revTPSS run on InGaAl2O6 (Cm) finished: computed energy band gap = 2.57 eV
GGA-PBEsol run on Ba2HfTe4 (I4/mmm, #139), ε_biax = +0.8% in the (001) plane (remark: doubtful) finished: electronic density of states near the Fermi level (within about 0.2 eV) = 0.104 states/eV per atom
GGA-PBE run on Al2GeSiO7 (Cm, #8) (remark: doubtful) finished: harmonic average of the effective mass of holes over crystal directions = 2.006 m0
LDA run on YSc3AlN5 (R3m, #160) (remark: doubtful: the gap is so narrow that the bands may be crossed or inverted) finished: computed minimum direct band gap = 1.028 eV
GGA-PBEsol run on Ba4OBr6 (P63mc, #186), under uniaxial strain of -0.75% in the [0001] direction finished: computed minimum direct band gap = 4.376 eV
r²SCAN run on BeAu2 (I4/mmm) finished: electronic density of states near the Fermi level (within about 0.2 eV) = 0.232 states/eV per atom, average Fermi velocity = 11.80 10⁵ m/s
LDA run on Al2NP (R3m) finished: formation energy = -0.85 eV per atom
r²SCAN run on NbN (Fm-3m), at 12 GPa finished: electronic density of states near the Fermi level (within about 0.2 eV) = 0.416 states/eV per atom, average Fermi velocity = 9.125 10⁵ m/s
GGA-PBE run on MnAu4 (I4/m) finished: electronic density of states near the Fermi level (within about 0.2 eV) = 0.326 states/eV per atom, spin polarisation of the electronic states near the Fermi level = -9.65 %, maximum atom-resolved spin moment = 3.984 μB, orientationally averaged unscreened plasma frequency = 6.481 eV, intraband plasma energy for polarisation parallel to the basal plane = 6.594 eV, bare c-axis plasma frequency ω_p,c = 6.248 eV [experimental value: ordered moment 4.15 μB (for Mn)]
LDA run on BaSrTiSnO6 (Pmmm, #47) (remark: doubtful) finished: m_e* = 1.64 m0
PW91 run on lonsdaleite Si finished: atomic volume = 20.4 A^3/atom [experimental value: Si (Fd-3m): volume 20.02 Å³/atom (diffraction)]
LDA run on WTeSe, sheet, +0.75% biaxial strain in its plane finished: electron affinity χ = 3.70 eV
PBE+D3(BJ) run on ordered GaSe0.75S0.25 (R3m, #160), (0001)-plane biaxial strain: +1.6%, cell clamped out of plane finished: average nearest-neighbor distance = 2.450 Å, shortest center-to-vertex distance in the Se coordination polyhedron = 2.481 Å, maximum distance from Se to its first-shell neighbors = 2.483 Å
MACE-MPA-0 (machine-learned potential) run on AgAl7 (Pmmm) finished: lowest zone-center optical phonon frequency (negative if imaginary) = 62.88 1/cm
MACE-MPA-0 (machine-learned potential) run on HgBa2CuO4 (P4/mmm, #123), ε_biax = -1.5% in the (001) plane finished: lowest zone-center optical phonon frequency (negative if imaginary) = 49.61 1/cm
rigid-ion Morse (force field) run on ordered Sn0.75Ge0.25O2 (C2/m, #12), under uniaxial strain of -1.5% in the [100] direction finished: E(ε) − E(0) = 1.609 meV/atom, uniaxial stress (tension positive) = -3.039 GPa
MACE-MPA-0 (machine-learned potential) run on V2TaMoP4 (P-6m2, #187) finished: elastic modulus C44 = 166.7 GPa
GFN1-xTB (tight binding) run on zinc-blende SiGe (F-43m) finished: atomic volume = 23.1 A^3/atom
GGA-PBEsol run on MnFeNi2P2 (Pmn21, #31), under uniaxial strain of +2% in the [100] direction finished: electronic density of states near the Fermi level (within about 0.4 eV) = 0.713 states/eV per atom, spin polarisation of the electronic states near the Fermi level = -46.52 %, maximum atom-resolved spin moment = 1.973 μB
GGA-PBE run on W2CoSi (F-43m, #216) finished: electronic density of states near the Fermi level (within about 0.2 eV) = 0.516 states/eV per atom, average Fermi velocity = 3.625 10⁵ m/s, spin polarisation of the electronic states near the Fermi level = 60.42 %, modulus of rigidity (Hill average) = 56.01 GPa, Hill-averaged Young's modulus = 156.1 GPa, elastic modulus C11 = 293.5 GPa
RPBE+D3 run on ordered Ge1.5Si1.5N4 (C2, #5), ε_biax = +2% in the (010) plane finished: computed energy band gap = 2.82 eV
rev-vdW-DF2 run on ZrN (P63/mmc) finished: lowest zone-center optical phonon frequency (negative if imaginary) = 178.2 1/cm
GGA-PBE run on TaNbC2 (R-3m), -3% biaxial strain in the (0001) plane finished: lowest zone-center optical phonon frequency (negative if imaginary) = 101.8 1/cm
GGA-PBEsol run on InB2AlP4 (Amm2, #38), +2% axial strain along [001] at fixed cross-section (remark: doubtful: the gap is so narrow that the bands may be inverted) finished: harmonic average of the effective mass of holes over crystal directions = 0.266 m0
GGA-PBE run on Al5InGa2Sb2As6 (Pm, #6), under uniaxial strain of -1% in the [010] direction finished: m_e* = 0.07 m0
SevenNet-0 (machine-learned potential) run on Mg2Cd2Zn3O7 (R3m), -1.2% biaxial strain in the (0001) plane finished: E(ε) − E(0) = 2.228 meV/atom, mean in-plane normal stress in the tension-positive convention = -2.210 GPa
GGA-PBE run on tetragonal BaTiO3 (P4mm, #99), +2.4% axial strain along [001] at fixed cross-section (remark: without LO-TO splitting) finished: highest phonon wavenumber at q = 0 (without LO–TO splitting) = 606 1/cm [experimental value: unstrained BaTiO3 (P4mm): highest zone-centre phonon 515 cm⁻¹ (single crystal, Raman)]
GGA-PBE run on HfZrO4 (Pmmn) finished: maximum distance from O to its first-shell neighbors = 2.077 Å
PBE+D3(BJ) run on Sr5Ge3H (I4/mcm) finished: atomic volume = 28.8 A^3/atom
GGA-PBEsol run on zinc-blende ZnS finished: lattice parameter a = 5.359 Å, ρ_calc = 4.206 g/cm3, average nearest-neighbor distance = 2.320 Å, shortest center-to-vertex distance in the Zn coordination polyhedron = 2.320 Å, maximum distance from Zn to its first-shell neighbors = 2.320 Å [experimental value: a = 5.41 Å (cubic, 300 K), density 4.1 g/cm³ (β (cubic), theoretical density)]
HSE06@PBE run on TaSbO5 (I4mm, #107), at 10 GPa finished: computed energy band gap = 3.75 eV
PET-OMAD-S (machine-learned potential) run on WNiSi (Amm2, #38), at 12 GPa finished: atomic volume = 11.7 A^3/atom